First-principles data

| Compound | Space group | System | Theory | Result | expt. |
|---|---|---|---|---|---|
| L10 NiPt | P4/mmm | - | PBEsol | atomic volume 13 Å³/atom | - |
| Cr2SbTe | P-6m2 | (11-20) surface, 8.0 Å film | LDA | E$_{vac}$ − E$_{F}$ 4.7 eV | - |
| VSn2S3Se3 | Cm | sheet, 1 layer | PBE+D3(BJ) | calculated VBM–CBM gap 0.0 eV | - |
| B1 carborundum | - | - | non-SCC DFTB (tight binding) | atomic volume 11 Å³/atom | SiC (24-layer polytype, R3m): volume = 10.37 Å³/atom (diffraction) |